First-principles data

KAlSiO₄ (space group No. 82) / DFT-LDA / calculated smallest direct gap: 4.556 eV
PbTiTeO₆ (space group No. 149) / r2SCAN meta-GGA / calculated smallest direct gap: 1.851 eV
AgGaGeSe4 (space group I-4), -1.2% uniaxial strain along [100] / HSE06 hybrid DFT / calculated smallest direct gap: 2.199 eV / energy relative to the unstrained cell: 0.376 meV/atom / uniaxial stress, positive in tension: -0.391 GPa; vs experiment: unstrained Ag0.5Ga0.5Ge0.5Se2 (alloy, I-42d): band gap 2.01 eV (UV-Vis diffuse reflectance)
KNaTeBr₆ (space group No. 149), +0.5% strain applied along the [11-20] axis / DFT-LDA / calculated smallest direct gap: 2.429 eV
ScBiO4 (space group Cmmm) / DFT (PBEsol) / calculated smallest direct gap: 0.165 eV
zinc-blende GaAs (space group F-43m) / HSE06 hybrid DFT / calculated smallest direct gap: 1.275 eV; vs experiment: band gap 1.43 eV (zincblende)
Ba₃ZnN₂O (space group No. 123) / PBE0 / calculated smallest direct gap: 1.988 eV
BaCaH₂O₂At₂ (space group No. 8) / DSH / calculated smallest direct gap: 4.954 eV
AgRhGeS₄ (space group No. 74), constrained to the AgRhSnS₄ lattice / PBE0-1/3 / calculated smallest direct gap: 2.615 eV
2H-gallium(III) phosphide, at 2 GPa / HSE06 hybrid DFT / calculated smallest direct gap: 2.269 eV; vs experiment: GaP (P63mc): band gap 2.19 eV (nanostructure, film, 10 K, photoluminescence excitation)
RbTaF6 (space group Fm-3m), +2% uniaxial strain along [001] / DFT-LDA / calculated smallest direct gap: 6.607 eV
Ba₂HfZrO₆ (space group No. 123), -2.4% equibiaxial strain in (001), other strain components zero / DFT-LDA / calculated smallest direct gap: 3.264 eV
Mg₃N₂ (magnesium nitride) (space group No. 194), ε_biax = +1% in the (0001) plane / r2SCAN meta-GGA / calculated smallest direct gap: 1.911 eV; vs experiment: unstrained Mg3N2 (Ia-3): band gap 2.8 eV
3C-SiC (space group F-43m), +1.5% shear strain between [110] and [001] / HSE06 hybrid DFT / calculated smallest direct gap: 5.745 eV; vs experiment: unstrained SiC (cubic, F-43m): smallest direct gap 6.0 eV (300 K)
IO₂F (iodyl fluoride) (space group No. 9) / DFT-LDA (remark: doubtful: it relaxed to a cell whose proportions differ from the given one's by over 8%) / calculated smallest direct gap: 1.912 eV
K3AlP2 (space group Ibam) / r2SCAN meta-GGA / calculated smallest direct gap: 1.274 eV